Calculations on Mg4PdIn (space group I422, no. 97) with r2SCAN yield a formation energy per atom of -0.29 eV per atom.

Calculations on MnRh2Ga (space group Fm-3m, no. 225) (-1.5% uniaxial strain along [001]) with PBEsol yield a total magnetic moment per atom of 1.02 μB per atom.

Calculations on L21 Co2MnSb (at 3 GPa) with LDA yield a frequency of the lowest Γ-point optical mode (negative values denote imaginary frequencies) of 196.3 cm⁻¹.

With r2SCAN, we obtain for Lu2CrAuC (space group P4/mmm, no. 123) (at 4 GPa) an atomic volume of 17.3 Å³/atom.

Calculations on In2BP3 (space group I-4m2, no. 119) (-1.5% biaxial strain in the (001) plane, other dimensions held) with r2SCAN yield an energy relative to the unstrained structure of 5.483 meV atom⁻¹ and an average in-plane stress (tensile positive) of -2.877 GPa.

Calculations on ordered Si0.5Ge0.25Sn0.25 (space group R3m, no. 160) (+2.4% biaxial strain in the (0001) plane) with r2SCAN (remark: doubtful: the gap is so narrow that the bands may be crossed or inverted) yield a theoretical band-gap energy of 0.03 eV.

Calculations on BaLa2Se3 (space group P-3m1) with PET-MAD-S 1.6 (machine-learned potential) yield a C44 of 44.59 GPa, a Voigt-Reuss-Hill Poisson ratio ν_VRH of 0.288, a polycrystalline longitudinal sound velocity of 4.178 km s⁻¹, a polycrystalline transverse sound velocity of 2.281 km s⁻¹ and a Debye temperature (elastic) of 242.1 K.

Calculations on ZnPt (space group Pm-3m, no. 221) with r2SCAN yield an atomic volume of 14.2 Å³/atom. Experiment gives ZnPt (P4/mmm) a volume of 14.40 Å³/atom (diffraction).

With HSE06, we obtain for Ir3Ga2Al (space group P4/mmm) (+0.75% biaxial strain in the (001) plane) (remark: doubtful: the average over energy may be far from the value at the Fermi level itself, and can even change the other way) a mean density of states in a window of roughly ±0.2 eV centred on EF of 0.209 states/eV per atom.

Calculations on ordered MoS0.5Se1.5 (space group P-3m1, no. 164) with LDA (remark: doubtful: it includes the strain energy of another functional's geometry) yield a formation energy per atom of -0.56 eV per atom.

With SevenNet-l3i5 (machine-learned potential), we obtain for MgNdCo2P2 (space group P-3m1, no. 164) a C44 of 63.22 GPa, a Voigt-Reuss-Hill Poisson ratio ν_VRH of 0.304, a polycrystalline longitudinal sound velocity of 5.479 km s⁻¹, a polycrystalline transverse sound velocity of 2.909 km s⁻¹ and a Debye temperature (elastic) of 390.1 K.

Calculations on In7P2As2Sb3 (space group R3m, no. 160) (+1.2% uniaxial strain along [0001]) with PET-OMat-S (machine-learned potential) yield a frequency of the lowest Γ-point optical mode (negative values denote imaginary frequencies) of 19.98 cm⁻¹.

With optB88-vdW, we obtain for Mg3BN3 (space group P4/mmm, no. 123) (+1.6% biaxial strain in the (001) plane) an atomic volume of 11.3 Å³/atom. Experiment gives unstrained Mg3BN3 (P63/mmc) a volume of 12.46 Å³/atom (diffraction).

With rVV10, we obtain for Sn3S2I2 (space group C2/m, no. 12) an atomic volume of 33.7 Å³/atom.

With revPBE0, we obtain for ordered CdS0.6Te0.4 (space group I-4m2, no. 119) a theoretical smallest valence-to-conduction band gap at the same k-point of 2.085 eV.

Calculations on Ga2AlN3 (space group P3m1, no. 156) (at 10 GPa) with PBEsol yield an atomic volume of 10.6 Å³/atom.

Calculations on BaSeSO6 (space group R3, no. 146) with HSE06+D3(BJ) yield a theoretical band-gap energy of 5.53 eV.

With MS1, we obtain for elpasolite-type NaK2GaF6 (space group Fm-3m) a formation energy per atom of -2.84 eV per atom.

Calculations on SrTlClBr2 (space group P21/m, no. 11) with r2SCAN yield an average electronic part of the relative permittivity of 3.299 and a direction-averaged n(0) of 1.816.

Calculations on LaNi2Ga (space group R-3m, no. 166) with HSE06 yield a compression modulus of 91 GPa.

With LDA, we obtain for Ba2ZrTiN4 (space group P4mm, no. 99) (remark: doubtful) an average electronic part of the relative permittivity of 8.856 and a direction-averaged n(0) of 2.976.

Calculations on Mg2HfO4 (space group Fd-3m, no. 227) with HSE06+BSE yield a BSE refractive index at 589 nm of 1.935.

With SevenNet-0 (machine-learned potential), we obtain for TaIr5 (space group Cmmm, no. 65) (+1.5% biaxial strain in the (001) plane, other dimensions held) (remark: without LO-TO splitting) an ω_max(Γ) of 138 cm⁻¹.

Calculations on Ca2HfVSb4 (space group P2/m, no. 10) with r2SCAN (remark: without LO-TO splitting) yield an ω_max(Γ) of 204 cm⁻¹.

Calculations on Sn3Se3S2Te (space group P1, no. 1) with r2SCAN+rVV10 yield a reciprocal of the direction-averaged inverse hole effective mass of 0.738 m_0.

With HSE06, we obtain for Pd2Au (space group I4/mmm) a theoretical band-gap energy of 0.00 eV.

Calculations on Al3Ga2PAs4 (space group Imm2, no. 44) (at 0.5 GPa) with PBEsol+D3 yield an atomic volume of 22.2 Å³/atom.

Calculations on HSbS2 (space group C2/m) (+0.8% biaxial strain in the (010) plane) with BEEF-vdW yield a frequency of the lowest Γ-point optical mode (negative values denote imaginary frequencies) of -46.39 cm⁻¹.

With PET-OMat-S (machine-learned potential), we obtain for Ti3P4 (space group Pnma, no. 62) a formation energy per atom of -0.85 eV per atom.

With DSH, we obtain for ilmenite NiTiO3 (space group R-3) (remark: not the ground state) a theoretical band-gap energy of 5.17 eV.

Calculations on ordered Zr2As0.5P0.5 (space group Imma, no. 74) with HSE06 yield a compression modulus of 140 GPa.

Calculations on In4N2PAs (space group I-4) (+3% biaxial strain in the (001) plane, other dimensions held) with r2SCAN+rVV10 yield a theoretical band-gap energy of 0.00 eV.